Calculated properties

Within an optimally tuned hybrid (PBE-based, with a spin-orbit correction), NaGeTe2 [P-1, No. 2] is found to have a calculated direct–fundamental bandgap difference (optimally tuned hybrid functional) of 0.07 eV. Within r2SCAN+rVV10, Pb2CdBeAs4 [I-42m, No. 121] is found to have a net spin moment of 0.00 μB/atom. Within DFT-r2SCAN, AlInP2 [P-4m2, No. 115] is found to have a theoretical density of 3.68 g/cm3, an E_compound − E_competing phases of 14 meV per atom and a cohesive energy of 3.74 eV atom⁻¹. Within DFT-r2SCAN, the SrSi6N8 (101) surface [Imm2, No. 44] is found to have a surface energy γ of 2.26 J/m². Sc2SiS [Cmcm, No. 63] was studied in DFT-r2SCAN, where its atomic volume equals 17.9 Å³/atom. Within r2SCAN+rVV10, CuGe2As3 [Cc] is found to have a net spin moment of 0.00 μB/atom. Within DFT-r2SCAN, W2AgTmO8 [C2/m, No. 12] (remark: 4f levels left out) is found to have a calculated E_g of 3.33 eV. AlGe2Bi [I-42d, No. 122] was studied in r2SCAN+rVV10, where its minimum Grüneisen parameter of zone-center modes above 50 cm⁻¹ equals -0.65, its −∂ln ω/∂ln V of the highest-frequency phonon at Γ equals 1.44, its dω/dP of the highest Raman-active mode equals 9.57 cm⁻¹ per GPa, its pressure derivative of the highest zone-centre vibrational frequency equals 9.57 cm⁻¹ per GPa, its ω_max(Γ) without LO-TO splitting equals 368 1/cm and its bulk modulus under hydrostatic pressure equals 55 GPa. Within DFT-r2SCAN, scheelite-type CrSrO4 is found to have a theoretical density of 4.08 g/cm3, an E_compound − E_competing phases of 14 meV per atom and a cohesive energy of 5.31 eV atom⁻¹. Experimentally, CrSrO4 (P21/c) has a density of 3.9 g/cm³. Bi3CuTi5 [P63/mcm, No. 193] was studied in revTPSS, where its theoretical density equals 9.36 g/cm3 and its total DOS at the Fermi energy equals 0.56 per eV per atom. Within DFT-r2SCAN, fergusonite NbYO4 is found to have a shear modulus G of 63 GPa and a Young's modulus of 166 GPa. Nb3ZrC4 [R-3m, No. 166] (wavelength: 633, thickness: 10) was studied in r2SCAN, for the best-conducting or the mean polarisation (remark: above a zero of ε1 at 2.03 eV that is too damped to count), where its lowest plasmon energy for the electric field along the most conductive direction or averaged over directions equals 17.90 eV. Within r2SCAN+rVV10, Ruddlesden–Popper Ti2Nd2O5S2 is found to have a ΔE_f of -3.21 eV atom⁻¹. the Ga4CdAs4Se (11-26) surface [R3m, No. 160] was studied in r2SCAN+rVV10, where its surface energy γ equals 0.85 J/m². enargite-type Cu3PS4 was studied in r2SCAN, for one domain at 0 K, where its magnitude of d_33 along [001] equals 1.9 pC/N. Within DFT-r2SCAN, AlZn2CuS4 [I-42m, No. 121] is found to have an atomic volume of 19.0 Å³/atom. the CdAgSb (331) surface [F-43m, No. 216] was studied in r2SCAN+rVV10, where its surface energy γ equals 0.74 J/m². Lu2Te3 [Fddd, No. 70] was studied in DFT-r2SCAN, where its atomic volume equals 33.3 Å³/atom. ZrTaN [P4/nmm] was studied in DFT-r2SCAN, where its net spin moment equals 0.00 μB/atom. breyite (CaSiO3) [P-1, No. 2] was studied in the Bethe-Salpeter equation for an X-ray absorption spectrum (on r2SCAN's bands) (remark: at one of O's 9 sites), where its σ_abs at the first O K-edge XAS peak (BSE) equals 2.10 Mb. Within r2SCAN+rVV10, ScAsTe [P4/nmm] is found to have a theoretical density of 6.22 g/cm3, an E_compound − E_competing phases of 40 meV per atom, a cohesive energy of 4.38 eV atom⁻¹ and a total DOS at the Fermi energy of 0.31 per eV per atom. the HfY3As4 (201) surface [Cmmm, No. 65] was studied in DFT-r2SCAN, where its surface energy γ equals 0.72 J/m². Ni2AcGe2 [C2/c, No. 15] was studied in DFT-r2SCAN, where its √⟨v_F²⟩ equals 3.36 10⁵ m/s and its intermediate-to-minimum plasma frequency ratio equals 1.04. alpha-Ti was studied in isotropic Eliashberg theory in r2SCAN, where its superconducting critical temperature T_c from the isotropic Eliashberg equations equals 2.1 K. In the lab, Ti (P63/mmc) shows a superconducting temperature of 0.39 K. the Au4Ag2Sr (101) surface [I4/mmm, No. 139] was studied in DFT-r2SCAN, where its surface energy γ equals 0.90 J/m². ω-Al7Cu2Ru was studied in DFT-r2SCAN, where its ΔE_f equals -0.35 eV atom⁻¹. the Rb2S5 (001) surface [P212121, No. 19] was studied in r2SCAN+rVV10, where its IP equals 4.69 eV. Y2CS [R-3m, No. 166] was studied in r2SCAN+rVV10, where its shear modulus G equals 83 GPa and its Young's modulus equals 199 GPa. NbTi5C5 [Cm, No. 8] was studied in DFT-r2SCAN, where its ΔE_f equals -0.96 eV atom⁻¹. the CoMo2B2 (013) surface [Immm, No. 71] (without spin polarization) was studied in DFT-r2SCAN, where its work function equals 4.68 eV. InGeTe3 [P-31m, No. 162] was studied in r2SCAN+rVV10, where its shear modulus G equals 15 GPa and its Young's modulus equals 39 GPa. pyrochlore Sn2Lu2O7 was studied in DFT-HSE06, where its calculated E_g equals 4.42 eV.